Task: estimate the PBEsol result for monoclinic Ba2OBrI [#12].
Answer: average volume per atom 37.2 Å3/atom

Task: estimate the PBEsol result for tetragonal In8NP7 [#115].
Answer: average volume per atom 23.9 Å3/atom

Q: What does PBEsol give for cubic ordered Ge2.5Si0.5N4 [#216]?
A: The average volume per atom is 9.7 Å3/atom.

Task: estimate the rVV10 result for trigonal HfZrS3Te [#156].
Answer: average volume per atom 25.1 Å3/atom

Task: estimate the r2SCAN result for monoclinic Li2AcAlSe3S [#8].
Answer: average volume per atom 23.3 Å3/atom

Q: What does PBEsol give for monoclinic Cd2Sn2P3Sb [#5]?
A: The average volume per atom is 27.1 Å3/atom.

Q: What does PBEsol give for Cu2CoCrO4 [C2/m] (+2.4% biaxial strain in the (001) plane)?
A: The average volume per atom is 10.4 Å3/atom.

Q: What does PBEsol give for Al2Si2O7 [C2/m]?
A: The average volume per atom is 9.8 Å3/atom.

Task: estimate the SCAN+rVV10 result for Pt3MoSe2Te6 [P3m1].
Answer: average volume per atom 24.4 Å3/atom

Task: estimate the PBEsol result for hexagonal HfPt2Ga [#194] (+1.5% biaxial strain in the (11-20) plane).
Answer: average volume per atom 17.0 Å3/atom

Task: estimate the MACE-MPA-0 (machine-learned potential) result for monoclinic K2Na2PbO4 [#12].
Answer: average volume per atom 17.7 Å3/atom

Q: What does r²SCAN-L give for tetragonal Zr3Cu [#123]?
A: The average volume per atom is 20.3 Å3/atom.

Q: What does BEEF-vdW give for monoclinic Ge3STe2 [#8]?
A: The average volume per atom is 27.8 Å3/atom.

Task: estimate the HSE06 result for monoclinic Cs2Ga2As2O [#12].
Answer: average volume per atom 27.0 Å3/atom

Task: estimate the HSE06 result for rhombohedral Au2InPdSb2 [#160].
Answer: average volume per atom 23.0 Å3/atom

Task: estimate the HSE06 result for rhombohedral Pb3SnSTe3 [#160].
Answer: average volume per atom 31.9 Å3/atom

Task: estimate the PBEsol result for tetragonal TiVAl6 [#123].
Answer: average volume per atom 15.0 Å3/atom

Task: estimate the PBEsol result for cubic Sr2RuAlO6 [#225] (+0.5% biaxial strain in the (001) plane) (remark: not the ground state).
Answer: average volume per atom 11.3 Å3/atom

Q: What does LDA give for orthorhombic ScPdZn [#63]?
A: The average volume per atom is 16.2 Å3/atom.

Task: estimate the rMS-RPBEl result for MgCd2F6 [P-31m].
Answer: average volume per atom 14.1 Å3/atom

Q: What does PET-MAD-S 1.6 (machine-learned potential) give for tetragonal Ag2InBS4 [#82]?
A: The average volume per atom is 20.2 Å3/atom.

Q: What does r2SCAN give for tetragonal ZrWCoSi2 [#119] (-3% biaxial strain in the (110) plane)?
A: The average volume per atom is 14.7 Å3/atom.

Experiment gives MgTe (P63mc) a volume of 33.00 Å³/atom (diffraction).
Q: What does OFR2 give for NiAs-type magnesium telluride [#194]?
A: The average volume per atom is 25.5 Å3/atom.

Q: What does rVV10 give for trigonal ordered WSe1.5Te0.5 [#156] (-1.5% biaxial strain in the (0001) plane)?
A: The average volume per atom is 22.1 Å3/atom.